Calculated properties

We ran DFT (PBEsol) on ordered InGa₀.₅Al₀.₅S₃ (P6̄m2) (under 1 GPa) and found that its average volume per atom is 20 Å³/atom. When W₅Nb (Cmmm) (under 6 GPa) is calculated with DFT (PBEsol), the average volume per atom is 16 Å³/atom. When MoTiSr₂O₆ (I4/m) is calculated with DFT (PBE), the average volume per atom is 13 Å³/atom. We ran r2SCAN+rVV10 on ordered Cd₀.₅Hg₀.₅S₀.₅Te₀.₅ (P3m1) ((0001) in-plane biaxial strain of -2%) and found that its average volume per atom is 29 Å³/atom. When SnCdO₂ (P4/nmm) is calculated with rev-vdW-DF2, the average volume per atom is 16 Å³/atom. When NbKO₃ (P4mm) is calculated with optB88-vdW, the average volume per atom is 13 Å³/atom. In the lab, NbKO3 (P4mm) shows a volume of 12.98 Å³/atom (diffraction). We ran r2SCAN meta-GGA on Ru3Pt (Pmm2) and found that its average volume per atom is 14 Å³/atom. When ordered CeAlGe₀.₅Si₀.₅ (Imm2) (uniaxial strain ∥ [001]: +1%) is calculated with MACE-MPA-0 (machine-learned potential), the average volume per atom is 22 Å³/atom. When CoMn₃B₄ (Pm) is calculated with PET-OMat-S (machine-learned potential), the average volume per atom is 8 Å³/atom. When In₂SbAlN₄ (I4̄) is calculated with DFT (PBE), the average volume per atom is 15 Å³/atom. When SnZnN₂ (P6̄m2) is calculated with PBE+D3(BJ), the average volume per atom is 15 Å³/atom. When KCuCl3 (Pm-3m) is calculated with DFT (PBE), the average volume per atom is 23 Å³/atom. In the lab, KCuCl3 (P21/c) shows a volume of 24.06 Å³/atom (diffraction).